Simulation summary

Crystal & Symmetry & System & Method & Remark & Result & measured \\
\hline
BePbAs$_{2}$ & R3m & - & PET-MAD-S 1.6 (machine-learned potential) & - & C44 29.48 GPa & - \\
silicon carbide & P3m1 & - & DFT (PBE) & - & density of electronic states g(E) within roughly 0.2 eV on either side of the Fermi level 0.177 states/eV per atom & - \\
Hf2Cr3CN4 & R-3m & - & DFT (r2SCAN) & - & formation energy per atom -1.07 eV per atom & - \\
CsAgMoS$_{4}$ & F-43m & - & vdW-DF-cx & - & effective mass of electrons 1.43 mₑ & - \\
Zn$_{7}$S$_{4}$Se$_{3}$ & R3m & R3m-ordered, unlike-pair fraction 43% & Stillinger-Weber (force field) & - & relative energy vs. the R3m ordering with 29% heteroatomic pairs 1.197 meV/atom & - \\
thortveitite-type indium disilicate & - & +2.25% (100) biaxial strain, out-of-plane dimension fixed & DFT (PBE) & - & effective mass of electrons 0.33 mₑ & - \\
Ta$_{3}$CN$_{2}$ & P6$_{3}$/mmc & - & DFT (PBE) & - & density of electronic states g(E) within roughly 0.4 eV on either side of the Fermi level 0.367 states/eV per atom & - \\
HfW$_{2}$TiO$_{8}$ & P2/m & - & DFT (r2SCAN) & - & atomic volume 11.4 Å³/atom & - \\
CdMn2SiO5 & P4/nmm & - & PBE+U & - & formation energy per atom -2.27 eV per atom & - \\
cubic perovskite calcium titanium oxide & - & - & PET-MAD-S 1.6+D3(BJ) (machine-learned potential) & - & atomic volume 11.3 Å³/atom & CaTiO3 (Pnma): volume 11.18 Å³/atom (298 K, diffraction) \\
BeCdSi$_{2}$P$_{4}$ & I-4 & at a pressure of 4 GPa & HSE06@PBE & - & calculated bandgap 1.99 eV & - \\
AgCu$_{3}$Co$_{2}$Bi$_{2}$ & R3m & - & MACE-MPA-0 (machine-learned potential) & - & atomic volume 17.6 Å³/atom & - \\
NbWReS6 & - & sheet, +3.6% biaxial strain in its plane & HSE06@PBE & - & electron affinity 4.60 eV & - \\
RuNiGe$_{2}$ & Pmc2$_{1}$ & +2.4% (001) biaxial strain & DFT (PBEsol) & - & atomic volume 14.2 Å³/atom & - \\
TaSi5C6 & P3m1 & - & GFN1-xTB (tight binding) & - & density of electronic states g(E) within roughly 0.4 eV on either side of the Fermi level 0.212 states/eV per atom & - \\
Sn2SeTe & P4/mmm & - & MACE-MPA-0 (machine-learned potential) & without LO-TO splitting & highest phonon wavenumber at q = 0 (without LO–TO splitting) 81 1/cm & - \\
hexagonal zinc telluride & P6$_{3}$mc & +0.5% (0001) biaxial strain & DFT (PBE) & - & strain-induced change in total energy 0.361 meV/atom; mean in-plane normal stress in the tension-positive convention 0.467 GPa & - \\
NbVO$_{4}$ & Cmmm & - & DFT (PBE) & - & net spin moment 0.32 μB/atom & - \\
berlinite aluminum orthophosphate & - & +2% (0001) biaxial strain & DFT (PBE) & - & atomic volume 14.2 Å³/atom & unstrained AlPO4 (P3121): volume 12.86 Å³/atom (diffraction) \\
TiWAl & P-6m2 & - & DFT (PBE) & - & D(E$_{F}$) 0.448 states/eV per atom; average v$_{F}$ 5.054 10⁵ m/s & - \\
Ge3Si & P-4m2 & -1.5% uniaxial strain along [100] & PET-OMat-S (machine-learned potential) & - & lowest optical-branch frequency at the BZ center (negative for an imaginary mode) 88.74 1/cm & - \\
MoCrO6 & Amm2 & +2.4% biaxial strain in the (001) plane & DFT (PBEsol) & - & atomic volume 14.0 Å³/atom & - \\
Sr$_{6}$Cr$_{2}$Rh$_{3}$O$_{15}$ & R32 & - & DFT (r2SCAN) & - & net spin moment 0.12 μB/atom & - \\
PbZnTe2 & P3m1 & - & PBE+D3(BJ)+SOC & doubtful: it includes the strain energy of another functional's geometry & formation energy per atom -0.18 eV per atom & - \\